According to DFT-r2SCAN, a 2D sheet of lead monoxide (PbO) (uniaxial strain of -1.2% in the sheet plane, transverse to the shortest primitive vector) has an ionization energy of 5.02 eV.
Measurements on unstrained V3Si (Pm-3n) find a band gap of 0 eV (a metal, no gap). At the DFT-r2SCAN level, A15 V3Si [Pm-3n] (+2% biaxial strain in the (001) plane) shows a calculated band gap of 0.00 eV.
At the HSE06@PBE level, Ga3P2As [Imm2] shows a calculated band gap of 1.85 eV.
According to HSE06@PBE, SrYGaO4 [I4mm, tetragonal] (12 GPa) has a calculated smallest direct gap of 6.011 eV.
According to RPBE, Pb2ZrHfO6 [R3m] (remark: doubtful) has a hole mass (harmonic mean over directions) of 0.965 m_e.
At the DFT-PBEsol level, LaAuAl3 [I4mm] shows a lowest optical phonon at the zone centre (negative if imaginary) of 82.08 cm⁻¹.
At the DFT-PBE level, Al2SiO5 [Pnnm, orthorhombic] (-2.25% biaxial (001) strain at constant perpendicular cell length) shows a mean distance to the nearest neighbour of 1.700 Å, a shortest distance from O to its first shell of neighbours of 1.623 Å and a longest distance from O to its first shell of neighbours of 1.836 Å.
According to DFT-r2SCAN, Sn2GeSiSe8 [Pmmm] has a formation energy of -0.08 eV/atom.
At the DFT-r2SCAN level, Au2InGaO4 [C2/m, monoclinic] shows a mean distance from the Au site to its 2 nearest neighbours of 2.068 Å.
According to DFT-PBEsol, B7N4P3 [R3m, rhombohedral] (+1.5% biaxial (0001) strain at constant perpendicular cell length) has a calculated band gap of 0.00 eV.
At the DFT (LDA) level, CoBC [P-6m2, hexagonal] shows a net magnetic moment of 0.49 μB/atom.
Measurements on unstrained SnPSe3 (P21/c) find a volume of 25.23 Å³/atom (diffraction). At the DFT-PBE level, SnPSe3 [P21/c] (-2% uniaxial strain along [100]) shows a volume of 27.0 Å³/atom.